First-principles data

Formula	Space group	System	Theory	Remark	Result	observed
ZrU3S4Se4	Pm, no. 6	-	HSE06	-	magnetic moment per atom 0.50 μ_B/atom	-
V2GaC	P63/mmc, no. 194	Ru incorporated on the vanadium sublattice (Ru_V), 1 in every 16 substituted	HSE06	doubtful: it includes the strain energy of another functional's geometry	substitutional energy 1.17 eV	-
Sc4CoSb	C2/c, no. 15	neutral missing Sc atom (V_Sc) (12-fold site), 24-site supercell, all Δμ = 0 relative to the elemental phases	r²SCAN	-	ΔE_f 2.05 eV	-
SrMg2Zn2	I4/mmm	(100) surface, 11.0 Å film	PBEsol	-	electronic density of states near the Fermi level (within about 0.2 eV) 0.583 states/eV per atom	-
Pt5ZnAs	P4/mmm, no. 123	-	r2SCAN+rVV10	-	electronic density of states near the Fermi level (within about 0.4 eV) 0.428 states/eV per atom	-
V5RhSi2	P-4m2, no. 115	Cu incorporated on the Rh sublattice (Cu_Rh), 1 in every 4 substituted	r²SCAN	-	electronic density of states near the Fermi level (within about 0.4 eV) 0.698 states/eV per atom	-
CuGa4AlO8	F-43m, no. 216	neutral H interstitial defect (H_i), 28-site supercell, all Δμ = 0 relative to the elemental phases	r²SCAN	doubtful: a missing or small moment may come from starting with too little spin, or none	ΔE_f 1.58 eV	-
FePd3 (11-20) surface	R-3m, no. 166	film thickness 6.8 Å	r²SCAN	-	mean NN distance 2.565 angstrom; vertical distance between the film's topmost and bottommost nuclei 5.399 angstrom; separation of the closest pair of atoms 2.482 angstrom	-
Hf3Ti2Ge3	P63/mcm, no. 193	Sn incorporated on the Ge sublattice (Sn_Ge), 1 in every 12 substituted	optB88-vdW	-	electronic density of states near the Fermi level (within about 0.4 eV) 0.572 states/eV per atom	-
BaPd4Bi2	P42/mnm, no. 136	Pb incorporated on the Bi sublattice (Pb_Bi), 1 in every 8 substituted	r2SCAN+rVV10+SOC	doubtful: it includes the strain energy of another functional's geometry	substitutional energy 0.10 eV	-
AlSe	Cmcm	-	r2SCAN+D3(BJ)	-	atomic volume 24.9 Å^3/atom	-
Co2Pt3	I4/mmm, no. 139	Fe incorporated on the Co sublattice (Fe_Co), 1 in every 10 substituted	HISS	-	electronic density of states near the Fermi level (within about 0.4 eV) 0.289 states/eV per atom; spin polarization P close to the Fermi level -26.00 %; total magnetic moment per cell 28.18 μB; highest spin moment of any atom 3.693 μB	-
Ba5Au2O8	I4/mmm, no. 139	-	SevenNet-l3i5+D3(BJ) (machine-learned potential)	-	isotropic shear modulus μ (Hill approximation) 33.84 GPa; E_Hill 88.98 GPa; elastic constant C11 123.0 GPa; elastic constant C12 89.70 GPa; elastic constant C13 37.50 GPa; elastic constant C33 147.2 GPa	-
TaPd3	P63/mmc, no. 194	-	r²SCAN	-	formation energy per atom -0.45 eV per atom	TaPd3 (I4/mmm): formation enthalpy -144.4 kJ/mol (direct synthesis calorimetry at 1473 K)
L12 Ni3Ge	-	Sb incorporated on the Ni sublattice (Sb_Ni), dopant: Sb, 4.17%	HISS	-	electronic density of states near the Fermi level (within about 0.4 eV) 0.346 states/eV per atom	-
Fr3TeSe	P-6, no. 174	-	DD-r2SCANH	-	calculated maximum gap around the Fermi energy 2.797 eV; calculated E_gap (HOMO-LUMO) 2.797 eV	-